We ran r²SCAN on trigonal CSiSn$_{2}$ in P3m1 (+2.4% uniaxial strain along [0001], other dimensions held) and found that its DOS within ~0.2 eV of E$_{F}$ is 0.158 states/eV per atom and its average Fermi velocity is 3.653 10⁵ m/s. When hexagonal intermetallic TaAl in P$\bar{6}$m2 is calculated with rSCAN, the DOS within ~0.2 eV of E$_{F}$ is 0.432 states/eV per atom and the average Fermi velocity is 6.328 10⁵ m/s. We ran DFT-LDA on 2H-Au (-0.8% biaxial strain in the (11-20) plane) and found that its DOS within ~0.2 eV of E$_{F}$ is 0.321 states/eV per atom and its average Fermi velocity is 12.06 10⁵ m/s. We ran DFT-LDA on tetragonal BiCuOTe in P4/nmm (+2% biaxial strain in the (100) plane) (remark: doubtful) and found that its DOS within ~0.2 eV of E$_{F}$ is 0.135 states/eV per atom. When rhombohedral intermetallic NiAl in R$\bar{3}$m is calculated with GGA-PBEsol, the DOS within ~0.2 eV of E$_{F}$ is 0.387 states/eV per atom and the average Fermi velocity is 6.471 10⁵ m/s. When anti-NiAs-type NNb (started as P63/mmc) is calculated with r²SCAN, the DOS within ~0.2 eV of E$_{F}$ is 0.180 states/eV per atom, the average Fermi velocity is 4.548 10⁵ m/s, the Hill-averaged shear modulus G$_{H}$ is 212.8 GPa, the aggregate Young's modulus Y (VRH) is 526.7 GPa, the c$_{11}$ is 618.5 GPa and the c$_{12}$ is 224.5 GPa. Experimentally, NNb (hexagonal epsilon, P63/mmc) has a shear modulus of 201 GPa (ceramic, 300 K, ultrasonic measurements). Experimentally, NNb (phase not stated) has a Young's modulus of 493 GPa. When cubic intermetallic TaIr$_{3}$ in Pm$\bar{3}$m (on the lattice of CrIr3) is calculated with GGA-PBE, the DOS within ~0.2 eV of E$_{F}$ is 0.326 states/eV per atom and the average Fermi velocity is 6.679 10⁵ m/s. We ran GGA-PBEsol on orthorhombic intermetallic AgCuAl in Imm2 (at 6 GPa) and found that its DOS within ~0.2 eV of E$_{F}$ is 0.217 states/eV per atom and its average Fermi velocity is 11.08 10⁵ m/s.